DFT results

formula	space group	system	experimental value	method	remark	VBM depth below vacuum [eV]
InGaSe$_{2}$	P6$_{3}$mc	two-dimensional crystal, thickness of 3 layers	-	PBE+D3(BJ)	doubtful	5.68
rhombohedral germanium selenide (11$\bar{2}$0) surface	-	7.8 Å thick film	GeSe (orthorhombic layered, Pnma): ionisation energy = 5.48 eV (XPS)	PBEsol	-	4.84
zinc-blende indium phosphide (110) surface	F$\bar{4}$3m	8.3 Å thick film	ionisation energy = 5.77 eV (single crystal, (110) face, 1x1 surface)	PBE	-	5.25
3C-aluminum nitride (110) surface	-	6.2 Å thick film	AlN (P63mc): ionisation energy = 9.5 eV (air-exposed epitaxial film, unchanged after sputter and anneal, synchrotron ARUPS)	HSE06@PBE	-	6.68